DFT results

AlB2-type NbB2 [P6/mmm] by LDA => formation energy from the elements -0.78 eV/atom; vs measured: formation enthalpy -180 kJ/mol (give or take 0.016, one of five measurements, from −0.60 to −0.85 eV, at 298 K)
Cu73Si23 [P-6m2], no spin by r2SCAN => formation energy from the elements -0.05 eV/atom
wurtzite-stannite Cu2ZnGeS4 by HSE06+D3 => formation energy from the elements -0.57 eV/atom
Cu2BeSiTe4 [I-42m] by r2SCAN => formation energy from the elements -0.18 eV/atom
Ca3Al2P4 [No. 15] by r2SCAN => formation energy from the elements -1.19 eV/atom
Sn3WO6 [C2/c] by r²SCAN+U => formation energy from the elements -1.75 eV/atom
ordered W0.5Mo0.5O2 [No. 65] by r²SCAN+U => formation energy from the elements -2.11 eV/atom
Nd2W3O12 [No. 15] by HSE06 => formation energy from the elements -2.66 eV/atom; vs measured: formation enthalpy -4580.6 kJ/mol
Nd4C2O [No. 166] by r²SCAN+D4 => formation energy from the elements -1.10 eV/atom
IO3 [No. 2] by optB88-vdW => formation energy from the elements -0.19 eV/atom
Ag16Al7SiB8NS31 [P1], no spin by B3LYP => formation energy from the elements -0.62 eV/atom
Nb3Si2 [No. 127] by r²SCAN+rVV10 => formation energy from the elements -0.72 eV/atom
In12V3ReO28 [Imm2] by r2SCAN => formation energy from the elements -1.95 eV/atom
AgCdGaTe3 [Cm] by r²SCAN+rVV10 => formation energy from the elements -0.35 eV/atom
MgFe2O4 [No. 227] by HSE06 => formation energy from the elements -2.05 eV/atom; vs measured: formation enthalpy -1441.5 kJ/mol, or -2.1343 eV/atom (magnesioferrite, 298.15 K)
Ba17Cr12RhS36 [P1] by HSE06 => formation energy from the elements -1.65 eV/atom
Sr3Cd4Sn4 [Immm] by r2SCAN => formation energy from the elements -0.52 eV/atom
Zr26TiO54 [Fm-3m], no spin by r2SCAN => formation energy from the elements -3.67 eV/atom
WMo2 [No. 69] by r2SCAN => formation energy from the elements 0.00 eV/atom
BaInAs [No. 62] by r2SCAN => formation energy from the elements -1.01 eV/atom
BaSr2MgSi2O8 [No. 164] by r2SCAN => formation energy from the elements -3.27 eV/atom
La6FeSn2 [No. 225] by r2SCAN => formation energy from the elements -0.47 eV/atom
GeTe7S16 [No. 166] by HSE06+D3 => formation energy from the elements 0.10 eV/atom
Tb2OsAl4Si2 [No. 139] by r2SCAN => formation energy from the elements -0.66 eV/atom